{"formula": "Ti6Ge2Si", "sg": "P31m", "case": "neutral Ti-on-Ge antisite, 54-atom cell, from the pure elements", "xc": "HSE", "remark": "doubtful: it includes the strain energy of another functional's geometry", "defect formation energy [eV]": 3.39}
{"formula": "Zr2Ti3Al", "sg": "P-62c", "case": "neutral Ti-on-Zr antisite, 36-atom cell", "xc": "r²SCAN", "density of states within about 0.4 eV of the Fermi level [states/eV per atom]": 1.112}
{"formula": "Ru3Y3Zn8", "sg": "C2/m", "case": "Au-for-Ru substitution (8-fold site), substitution level 1/6", "xc": "HSE", "substitution energy [eV]": -0.03}
{"formula": "O3SiZn", "sg": "R3m", "xc": "HSE", "computed smallest direct gap [eV]": 4.445}
{"formula": "GaRhSb", "sg": "F-43m", "case": "(1 1 0) face, 8.6-Å-thick slab", "xc": "r²SCAN", "surface energy [J/m²]": 0.92}
{"formula": "Ti8Al3Ga3", "sg": "C2/m", "xc": "vdW-DF2", "remark": "doubtful: it includes the strain energy of another functional's geometry", "energy of formation [eV per atom]": -0.28}
{"formula": "chalcopyrite AgAlS2", "measured": "volume = 20.80 Å³/atom (diffraction)", "xc": "GGA-PBEsol", "volume [Å³ per atom]": 20.7}
{"formula": "WTi2C2Si", "sg": "P3m1", "case": "Mn substituting for Ti (site 3 of 4), 1 in 16", "xc": "GGA-PBEsol", "spin polarisation near the Fermi level [%]": -2.27, "net spin moment of the cell [μB]": 1.433, "largest spin moment on one atom [μB]": 1.201}
{"formula": "Pd9Sn2Bi", "sg": "P4/mmm", "case": "Al substituting for Sn, 1 in 4", "xc": "BEEF-vdW", "substitution energy [eV]": -0.47}
{"formula": "IrPt2Al4", "sg": "C2/m", "xc": "HSE", "computed band gap [eV]": 0.00}
{"formula": "AlGaIn4P6", "sg": "P3m1", "case": "Se-for-P substitution (site 4 of 6), substitution level 1/18", "xc": "WC", "computed gap between filled and empty levels [eV]": 0.000}
{"formula": "InMgSc2", "sg": "Pmmm", "case": "(1 1 0) face, 5.2-Å-thick slab", "xc": "HSE", "computed band gap [eV]": 0.00}
{"formula": "BeMgTe4Zn2", "sg": "P3m1", "case": "(11-20) face, 4.2-Å-thick slab", "xc": "MACE-MPA-0 (machine-learned potential)", "surface energy [J/m²]": 0.17}
{"formula": "ScNbP", "sg": "Pnma", "case": "(010) surface, 5.3 Å film", "xc": "GGA-PBEsol", "computed band gap [eV]": 0.00}
{"formula": "AlIn3Pd4", "sg": "P4/mmm", "case": "(1 1 0) face, 4.4-Å-thick slab", "xc": "HSE", "remark": "doubtful: it includes the strain energy of another functional's geometry", "surface energy [J/m²]": 1.01}
{"formula": "SrMg2Sn4", "sg": "P-1", "xc": "r²SCAN", "density of states within about 0.4 eV of the Fermi level [states/eV per atom]": 0.358}
{"formula": "AlCV2 MAX phase", "xc": "rVV10", "density of states within about 0.4 eV of the Fermi level [states/eV per atom]": 0.560}
{"formula": "Pt5VZn3", "sg": "Imm2", "xc": "r²SCAN", "remark": "doubtful: the cells may be in different spin or electronic states, so their differences needn't come from the stated change", "energy of formation [eV per atom]": -0.44}
{"formula": "IrPdYb", "sg": "Imma", "xc": "optB88-vdW", "density of states within about 0.4 eV of the Fermi level [states/eV per atom]": 0.566}
{"formula": "Al3AsGa3P5", "sg": "P2", "xc": "GGA-PBEsol", "computed widest gap near the Fermi level [eV]": 1.349, "computed gap between filled and empty levels [eV]": 1.349}
{"formula": "KSTl", "sg": "P21/m", "case": "(1 0 0) face, 11.1-Å-thick slab", "xc": "r2SCAN+SOC", "surface energy [J/m²]": 0.20}
{"formula": "Ag3Pt", "sg": "C2/m", "case": "(0 1 0) face, 7.1-Å-thick slab", "xc": "LDA", "density of states within about 0.2 eV of the Fermi level [states/eV per atom]": 0.298}
{"formula": "CuInS2", "sg": "R3m", "case": "(11-20) face, 3.9-Å-thick slab", "measured": "CuInS2 (I-42d): ionisation energy = 5.05 eV", "xc": "N12-SX", "ionization potential [eV]": 5.90}
{"formula": "full-Heusler HfNi2Sn", "case": "(1 1 0) face, 8.8-Å-thick slab", "xc": "GGA-PBEsol", "surface energy [J/m²]": 1.69}